Calculated properties

At the r²SCAN level, Ga₄BaO₇ (space group Pmn2₁, no. 31) (biaxially strained by -0.5% in the (001) plane) shows a hole mass (harmonic mean over directions) of 2.538 m_e, an energy relative to the unstrained cell of 0.334 meV/atom and a mean in-plane stress, positive in tension of -0.508 GPa. At the EAM (force field) level, Ag₄Pd₄Mg (space group I4/mmm, no. 139) (biaxially strained by -3% in the (110) plane) shows an energy relative to the unstrained cell of 10.96 meV/atom and a mean in-plane stress, positive in tension of -3.940 GPa. According to r2SCAN+rVV10, MnBiO3 (space group Pm-3m) has a net moment of 0.77 μB per atom. Measurements on MnBiO3 (monoclinic distorted perovskite, C2/c) find a saturation moment per atom of 0.784 μB (magnetization). At the LDA level, NbSi₂ (space group P6/mmm, no. 191) shows a calculated band gap of 0.00 eV. As measured, NbSi2 (P6222) has a band gap of 0 eV (a metal, no gap). At the GGA-PBEsol level, ZnAg₂La₄Mg (space group R3̄m, no. 166) ([0001] axis strained uniaxially by +1%) shows a volume of 27.0 Å³ per atom. At the LDA level, PbSbAsO₆ (space group P312, no. 149) shows a mean electron mass of 0.38 electron masses. At the GGA-PBEsol level, Zr4AsSe5 (space group C2/m) shows a density of states within about 0.2 eV of the Fermi level of 0.399 states/eV per atom, a shear modulus (Hill average) of 41.45 GPa, a Young's modulus (Hill average) of 102.8 GPa, a Poisson's ratio (Hill average) of 0.240, a longitudinal speed of sound in a polycrystal of 4.464 km/s and a transverse speed of sound in a polycrystal of 2.610 km/s. At the r²SCAN level, NiAs-type NbS (space group P6₃/mmc, no. 194) (at a pressure of 7.5 GPa) shows a density of states within about 0.2 eV of the Fermi level of 0.632 states/eV per atom and a mean Fermi velocity of 5.487 10⁵ m/s. At the HSE level, NiLa₃O (space group Pm3̄m, no. 221) (remark: doubtful: it includes the strain energy of another functional's geometry) shows an energy of formation of -1.04 eV per atom. At the GLLB-SC level, InAuGeSe₂S₂ (space group C2, no. 5) ([100] axis strained uniaxially by +1.6%) shows a mean electron mass of 0.16 electron masses. According to HSE, Mg₃Hg₂S₄Se (space group R3m, no. 160) (lattice fixed to that of Pb₂Mg₃S₄Se) has a calculated band gap of 1.07 eV. At the MACE-MPA-0 (machine-learned potential) level, Ni₈Mg (space group I4/mmm, no. 139) shows an elastic constant C44 of 111.4 GPa, a Poisson's ratio (Hill average) of 0.299, a longitudinal speed of sound in a polycrystal of 5.706 km/s, a transverse speed of sound in a polycrystal of 3.055 km/s and an elastic Debye temperature of 450.9 K. At the rMGGAC level, CuNiCo (space group P3m1, no. 156) (remark: doubtful: the run may have ended in a false, metastable or unconverged electronic or spin state) shows a net moment of 0.88 μB per atom. At the HSE level, Mn₂SiSe₄ (space group I4̄2m, no. 121) shows a mean electron mass of 0.76 electron masses. At the GGA-PBEsol level, Ca₂N₂Br (space group C2/c, no. 15) (biaxially strained by +0.5% in the (010) plane) shows a volume of 17.6 Å³ per atom. According to SOGGA11, Nb₂PtS₄Se₂ (space group C2/m, no. 12) (remark: doubtful: it includes the strain energy of another functional's geometry) has an energy of formation of -0.71 eV per atom. According to GGA-PBEsol, Rh₆Hf₇ (space group R3̄m, no. 166) (lattice fixed to that of Ta₇Rh₆) has a density of states within about 0.4 eV of the Fermi level of 0.719 states/eV per atom. At the PET-MAD-S 1.6 (machine-learned potential) level, Pb2Sn3HgTe6 (space group C2/m) shows a bulk modulus of 38 GPa. At the r²SCAN level, InLa₂Te (space group Imma, no. 74) shows a density of states within about 0.4 eV of the Fermi level of 0.682 states/eV per atom. According to GGA-PBEsol, GaZnCoIr (space group F4̄3m, no. 216) has a lowest optical phonon at the zone centre (negative if imaginary) of 170.2 cm⁻¹. At the SOGGA level, NiSn₂SrF₈ (space group P2/m, no. 10) (lattice fixed to that of SrCo₂NiF₈) (remark: doubtful) shows a mean electron mass of 2.81 electron masses. At the rVV10 level, face-centered cubic Ar (remark: doubtful) shows a hole mass (harmonic mean over directions) of 2.309 m_e. At the vdW-DF2 level, C₄₆H₂₆Br₆N₈O₁₂ (space group P1̄, no. 2) (at a pressure of 3 GPa) (remark: doubtful) shows a hole mass (harmonic mean over directions) of 3.329 m_e. According to r²SCAN, Cu₆SbVTe₈ (space group P4̄m2, no. 115) has a density of states within about 0.4 eV of the Fermi level of 0.431 states/eV per atom.